DFT results

Formula  Space group  Case  measured  Functional  Remark  Result
Ca<sub>2</sub>FeCu<sub>2</sub>ZnAs<sub>4</sub>  No. 156  -  -  r2SCAN  -  modulus of elasticity in shear 33 GPa; Young's modulus 85 GPa
Cs<sub>5</sub>CBr<sub>4</sub>  No. 2  -  -  HSE06  -  calculated smallest valence-to-conduction band separation at the same k-point 3.57 eV
β-silylpotassium  -  -  -  r2SCAN  -  ΔH<sub>f</sub> -0.18 eV/atom
BaMn<sub>2</sub>Sb<sub>2</sub>  No. 139  -  -  r2SCAN+rVV10  -  ΔH<sub>f</sub> -0.74 eV/atom
Co<sub>2</sub>GeS<sub>4</sub>  No. 62  -  -  r2SCAN  the magnetic order is undecided  maximum on-site magnetic moment 1.43 μB; J<sub>s</sub> 0.20 T; Fermi-level spin polarization magnitude 100 %; E(lowest non-FM order) − E(FM) 3 meV per magnetic atom
Fe<sub>18</sub>Al<sub>20</sub>Ge  No. 10  -  -  r2SCAN  -  magnetization M 0.00 μB/atom
LiBe<sub>2</sub>BO<sub>4</sub>  No. 82  -  -  HSE06  -  calculated smallest valence-to-conduction band separation at the same k-point 8.52 eV
LiCr<sub>4</sub>Se<sub>5</sub>(100) surface  No. 87  -  -  r2SCAN+rVV10  -  surface energy γ 0.70 J/m²
MnV11N6  Cm  (112) surface  -  r2SCAN  -  surface energy γ 2.49 J/m²
zinc silicon nitride  No. 166  -  -  r2SCAN  -  ΔH<sub>f</sub> -0.48 eV/atom
LaMn<sub>2</sub>N<sub>2</sub>(10-10) surface  No. 164  -  -  r2SCAN  -  surface energy γ 1.31 J/m²
CaY<sub>6</sub>Co<sub>7</sub>C<sub>7</sub>  No. 131  -  -  r2SCAN  -  ΔH<sub>f</sub> -0.30 eV/atom
bismuth triselenide  No. 12  -  Bi2Se3 (trigonal layered, R-3m): band gap 0.2 eV (optical measurement)  G0W0 with spin-orbit coupling  -  calculated energy gap 0.74 eV
GdGaO<sub>2</sub>  No. 166  -  -  r2SCAN  -  ΔH<sub>f</sub> -2.69 eV/atom
Hf<sub>2</sub>V<sub>5</sub>Ni<sub>3</sub>  No. 11  -  -  r2SCAN  the magnetic order is undecided  magnetization M 0.00 μB/atom
Ti3CdB4  P-6m2  -  -  r2SCAN  -  ΔH<sub>f</sub> -0.84 eV/atom